Computed values

| formula | symmetry | case | method | remark | result | measured |
|---|---|---|---|---|---|---|
| Cu$_{2}$NiSn | Amm2 | - | PBE | doubtful: it includes the strain energy of another functional's geometry | formation energy -0.04 eV per atom | Cu2NiSn (alloy, Fm-3m): formation enthalpy = -56.39 kJ/mol (298 K, tin solution drop calorimetry) |
| NiFeTiO$_{5}$ | Amm2 | - | PBEsol | - | computed band gap 0.00 eV | - |
| Ta2GeTe | Imm2 | -3% biaxial strain in the (010) plane | PBEsol | - | computed band gap 0.00 eV | - |
| La | Im-3m | - | PBEsol | - | volume 35.0 Å³ per atom | La (Fm-3m): volume = 37.03 Å³/atom (diffraction) |
| GaSb | Pa-3 | at 2 GPa | r2SCAN | - | density of states within about 0.4 eV of the Fermi level 0.136 states/eV per atom; enthalpy relative to the R-3m structure -397.9 meV/atom | - |
| SiGe | I-4m2 | - | AM05 | - | volume 16.6 Å³ per atom | - |
| Co3PdSi4 | R3 | - | GFN1-xTB (tight binding) | without LO-TO splitting | highest zone-center phonon 380 cm⁻¹ | - |
| TaNbV$_{2}$O$_{10}$ | Pm | under +3.38% shear between [010] and [100] | HSE06 | - | computed band gap 3.10 eV | - |
| Pd$_{3}$Ni$_{4}$ | R3m | ferromagnetic | PBEsol | - | lattice constant a 2.622 Å; lattice constant c 43.69 Å; density 10.61 g/cm³; mean distance to the nearest neighbour 2.519 Å | - |
| delafossite CuInO2 | R-3m | - | revPBE | - | volume 14.5 Å³ per atom | volume = 13.60 Å³/atom (diffraction) |
| SnGeS$_{4}$ | P-42$_{1}$m | - | MACE-MPA-0+D3(BJ) (machine-learned potential) | - | formation energy -0.24 eV per atom | - |
| InPO4 | I41/amd | - | r2SCAN | doubtful: it includes the strain energy of another functional's geometry | formation energy -2.26 eV per atom | - |
| InGaAsBi | Pmm2 | - | PET-OMAD-S (machine-learned potential) | - | shear modulus (Hill average) 18.17 GPa; Young's modulus (Hill average) 48.09 GPa | - |
| MgGeSn$_{4}$O$_{6}$ | P4mm | 1.5 GPa | rev-vdW-DF2 | - | change in volume -5.048 % | - |
| Cs$_{2}$TaNbO$_{6}$ | Pmm2 | -3.6% biaxial strain in (001), no Poisson relaxation | r2SCAN | - | energy relative to the unstrained cell 41.12 meV/atom; mean in-plane stress, positive in tension -10.45 GPa | - |
| Pt$_{5}$TlPb | P4/mmm | - | PBE | - | volume 18.9 Å³ per atom | - |